{"formula": "Hf3Rh2Cu", "sg": "P4/mmm", "xc": "hybrid DFT (HSE06)", "average volume per atom [Å^3/atom]": 17.2}
{"formula": "WSSe", "sg": "R3m", "case": "+0.5% isotropic strain within the (0001) plane", "xc": "rev-vdW-DF2", "average volume per atom [Å^3/atom]": 19.4}
{"formula": "SrN", "sg": "C2/m", "xc": "hybrid DFT (HSE06)", "average volume per atom [Å^3/atom]": 21.7}
{"formula": "YRu₂GeSi", "sg": "I4mm", "case": "+2% isotropic strain within the (001) plane", "xc": "DFT (r2SCAN)", "average volume per atom [Å^3/atom]": 17.5}
{"formula": "CdS", "sg": "C2", "xc": "r²SCAN+D3(BJ)", "remark": "doubtful", "average volume per atom [Å^3/atom]": 19.9, "measured": "CdS (F-43m): volume = 24.81 Å³/atom (diffraction)"}
{"formula": "Zr₃Rh₂PdAl₃", "sg": "P6̄2m", "xc": "OFR2", "average volume per atom [Å^3/atom]": 17.1}
{"formula": "ordered Al₀.₅In₀.₅Se", "sg": "Cm", "xc": "MACE-MPA-0 (machine-learned potential)", "average volume per atom [Å^3/atom]": 24.8}
{"formula": "Y₃Ru₂Au", "sg": "P4/mmm", "case": "ε_[100] = +1.5%, uniaxial", "xc": "r²SCAN+rVV10", "average volume per atom [Å^3/atom]": 20.5}
{"formula": "LaLuIr4B4N2", "sg": "Cmmm", "xc": "HISS", "average volume per atom [Å^3/atom]": 12.2}
{"formula": "ordered HgS₀.₆Te₀.₄", "sg": "R3m", "xc": "Stillinger-Weber (force field)", "average volume per atom [Å^3/atom]": 28.1}
{"formula": "ordered Ga₀.₆₂₅Al₀.₃₇₅P", "sg": "P3m1", "xc": "DFT-PBEsol", "average volume per atom [Å^3/atom]": 20.2}
{"formula": "Ca4PBiBrCl", "sg": "P2/m", "xc": "hybrid DFT (HSE06)", "average volume per atom [Å^3/atom]": 29.8}